cubic SnAuZr$_6$ in #200 by OFR2 → cell volume per atom 21 A^3/atom
tetragonal Au$_9$MnNb$_2$ in #123 by r2SCAN meta-GGA (remark: doubtful) → cell volume per atom 18 A^3/atom
orthorhombic Rh$_2$Cr in #62 by r2SCAN meta-GGA → cell volume per atom 13 A^3/atom
monoclinic C$_{18}$H$_{10}$Cl$_2$N$_2$O$_4$ in #14, under 4.5 GPa by HSE06+D3(BJ) → cell volume per atom 9 A^3/atom [expt.: C18H10Cl2N2O4 (P21/c) at ambient pressure: volume = 10.73 Å³/atom (305 K, diffraction)]
cubic BiSc$_3$O in #221 by LAK → cell volume per atom 19 A^3/atom
trigonal Mg$_2$SSe in #156 by PET-MAD-S 1.6 (machine-learned potential) → cell volume per atom 24 A^3/atom
Ba2Hf13O22 in Cmce by DFT (PBEsol) → cell volume per atom 13 A^3/atom
hexagonal In$_6$CuSb$_2$ in #174 by DFT (PBEsol) → cell volume per atom 25 A^3/atom
Cs3AlF6 in Fm-3m by PET-MAD-S 1.6 (machine-learned potential) → cell volume per atom 20 A^3/atom [expt.: volume = 20.26 Å³/atom (diffraction)]
monoclinic Al$_6$Te$_7$Se in #6, under 2 GPa by rev-vdW-DF2 → cell volume per atom 25 A^3/atom
trigonal La$_2$GeBr$_2$ in #164 by r2SCAN+D3(BJ) → cell volume per atom 33 A^3/atom
cubic AlRhIrMg in #216 by PET-OMat-S (machine-learned potential) → cell volume per atom 14 A^3/atom